Calculated properties

Task: estimate the MS1 result for Ga4As2PSb in I-4.
Answer: volume per atom 23.7 Å³ per atom

Q: What does HSE06+D3(BJ) give for 1T-NbTe2 in P-3m1 (-1% uniaxial strain along [1-100]) (remark: without LO-TO splitting)?
A: The highest-frequency Γ mode without LO–TO splitting is 284 cm-1.
Measurements on unstrained NbTe2 (monoclinic distorted 1T, C2/m) find a highest zone-centre phonon of 254.1 cm⁻¹ (Raman spectroscopy).

Task: estimate the PET-MAD-S 1.6 (machine-learned potential) result for CaLa2Cu in P4mm.
Answer: G$_{Hill}$ 13.39 GPa, VRH Young's modulus 34.74 GPa, second-order elastic constant C$_{11}$ 48.64 GPa, second-order elastic constant C$_{12}$ 16.18 GPa, second-order elastic constant C$_{13}$ 21.13 GPa and second-order elastic constant C$_{33}$ 42.54 GPa

Task: estimate the r²SCAN result for InGa$_{3}$AlN$_{5}$ (indium gallium aluminum nitride) in R3m, No. 160 (remark: without LO-TO splitting).
Answer: highest-frequency Γ mode without LO–TO splitting 787 cm-1

Task: estimate the GGA-PBEsol result for BaCaBeSb$_{2}$ (barium calcium beryllium antimonide) in Cmc2$_{1}$, No. 36 (under an applied pressure of 1.5 GPa) (remark: without LO-TO splitting).
Answer: highest-frequency Γ mode without LO–TO splitting 379 cm-1

Task: estimate the HSE result for TaAu$_{2}$ intermetallic in I4/mmm, No. 139 (remark: doubtful: it includes the strain energy of another functional's geometry).
Answer: E$_{f}$ 0.06 eV atom⁻¹

Q: What does GGA-PBEsol give for Cu$_{2}$AgAl$_{3}$ intermetallic in P4/mmm, No. 123 (remark: without LO-TO splitting)?
A: The highest-frequency Γ mode without LO–TO splitting is 276 cm-1.

Q: What does optB88-vdW give for LaNaOS in P4/nmm, No. 129?
A: The volume per atom is 20.0 Å³ per atom.

Task: estimate the GGA-PBEsol result for Te in P3$_{1}$21, No. 152.
Answer: second-order elastic constant C$_{44}$ 45.53 GPa, ν$_{VRH}$ 0.235, longitudinal acoustic velocity (polycrystalline average) 3.191 km s⁻¹, isotropic aggregate V$_{S}$ 1.878 km s⁻¹ and elastic Debye temperature θ$_{D}$ 195.1 K
Measurements on Te (P3121) find a C44 of 31.4 GPa (trigonal, adiabatic), a Poisson's ratio of 0.33 (hexagonal), a longitudinal speed of sound of 2610 m/s (hexagonal, 293 K), a transverse speed of sound of 1.41 km/s (polycrystal, 98% dense, ultrasonic pulse-echo) and a Debye temperature of 153 K (low-temperature value).

Task: estimate the HSE result for Rb$_{2}$TeBr$_{4}$I$_{2}$ in C2/m, No. 12 (constrained to the K$_{2}$TeBr$_{4}$I$_{2}$ lattice).
Answer: calculated E$_{g}$ (direct) 2.558 eV

Task: estimate the LDA result for IrRh$_{2}$Te$_{3}$S$_{6}$ in C2/m, No. 12 (remark: doubtful: it includes the strain energy of another functional's geometry).
Answer: mixing enthalpy with respect to R$\bar{3}$m RhTeS$_{2}$ and R$\bar{3}$m IrTeS$_{2}$ -1.142 meV per atom

Q: What does TM give for ZrIrAgIn intermetallic in F$\bar{4}$3m, No. 216 (constrained to the ZrIrCuIn lattice)?
A: The calculated band gap is 0.00 eV.

Task: estimate the GGA-PBEsol result for YScInN$_{3}$ (yttrium scandium indium nitride) in P2/m, No. 10 (remark: without LO-TO splitting).
Answer: highest-frequency Γ mode without LO–TO splitting 618 cm-1

Q: What does r²SCAN give for Rh$_{3}$PtAl$_{4}$ intermetallic in Pmmm, No. 47 (under an applied pressure of 6 GPa)?
A: The frequency of the lowest Γ-point optical mode (negative values denote imaginary frequencies) is 102.6 cm-1.

Q: What does PET-OMat-S (machine-learned potential) give for CoNi2Ag in R-3m (remark: without LO-TO splitting)?
A: The highest-frequency Γ mode without LO–TO splitting is 278 cm-1.

Task: estimate the GGA-PBEsol result for KNaZn2P2 in P-3m1.
Answer: volume per atom 21.5 Å³ per atom

Q: What does r²SCAN give for CaPtPb2O6 in Cmmm (+1.5% uniaxial strain along [100])?
A: The lattice parameter a is 7.680 angstrom, the lattice parameter b is 10.63 angstrom, the lattice parameter c is 3.475 angstrom, the crystal density is 8.728 g/cc, the average distance from each atom to its closest neighbor is 2.108 angstrom and the d$_{min}$(Pt–first shell) is 1.995 angstrom.

Q: What does HSE06+D3(BJ) give for TiPt$_{2}$S$_{3}$Se$_{3}$ in Cm, No. 8 (-2.25% isotropic strain within the (001) plane)?
A: The calculated band gap is 1.03 eV.

Q: What does r²SCAN give for Cd$_{3}$Ag intermetallic in Cmmm, No. 65?
A: The frequency of the lowest Γ-point optical mode (negative values denote imaginary frequencies) is 53.79 cm-1.

Q: What does GGA-PBEsol give for YLuSi$_{2}$O$_{7}$ in C2, No. 5 (remark: without LO-TO splitting)?
A: The highest-frequency Γ mode without LO–TO splitting is 1062 cm-1.

Task: estimate the r²SCAN result for rhombohedral Li2RbSbBr6 in R-3 (-0.8% biaxial strain in the (0001) plane).
Answer: E(ε) − E(0) 0.482 meV per atom and ⟨σ$_{∥}$⟩ (tension positive) -0.284 GPa

Task: estimate the GGA-PBEsol result for KBeBr3 in Cmc21.
Answer: maximum phonon frequency at Γ (simulation cell) 540.3 cm-1

Task: estimate the r²SCAN result for Rb2ZrCl4Br2 in I4/mmm.
Answer: volume per atom 31.4 Å³ per atom

Task: estimate the r²SCAN result for L12 Fe3Ga in Pm-3m (+2% biaxial strain in the (001) plane).
Answer: density of states within about 0.2 eV of the Fermi energy 0.414 states/eV per atom, mean magnitude of the group velocity on the Fermi surface 3.657 10⁵ m/s, spin polarization ratio near the Fermi energy -37.19 %, largest local spin magnetic moment μ$_{spin}$ 2.617 Bohr magnetons, E(ε) − E(0) 1.983 meV per atom and ⟨σ$_{∥}$⟩ (tension positive) 1.365 GPa
Measurements on unstrained Fe3Ga (Fm-3m) find an ordered moment of 2.5 μB (for Fe).

Q: What does GGA-PBEsol give for Ba$_{2}$NiCd intermetallic in R3m, No. 160?
A: The incompressibility is 17 GPa.

Task: estimate the AM05 result for Ag$_{2}$HgSnS$_{3}$Se in Cm, No. 8 (uniaxially strained by +2% along [010]).
Answer: E(ε) − E(0) 1.320 meV per atom and σ (uniaxial, tension positive) 0.859 GPa

Q: What does HSE give for IrWO5 in I4mm (remark: doubtful)?
A: The volume per atom is 17.5 Å³ per atom.

Q: What does HSE give for Mg$_{3}$MoP$_{4}$ (magnesium molybdenum phosphide) in Pmn2$_{1}$, No. 31?
A: The frequency of the lowest Γ-point optical mode (negative values denote imaginary frequencies) is 58.91 cm-1.

Task: estimate the GGA-PBEsol result for Hf$_{2}$Nb$_{4}$CN$_{5}$ in P3m1, No. 156.
Answer: incompressibility 306 GPa

Q: What does LDA give for Ca$_{2}$AuPd intermetallic in P4/mmm, No. 123?
A: The volume per atom is 20.8 Å³ per atom.

Task: estimate the AM05 result for CrPd$_{4}$ intermetallic in I4/m, No. 87 (remark: not the ground state).
Answer: total magnetic moment per atom 0.65 μB/atom

Task: estimate the HSE result for Mg$_{3}$Zn$_{3}$S$_{2}$Te$_{4}$ in P3m1, No. 156.
Answer: volume per atom 27.8 Å³ per atom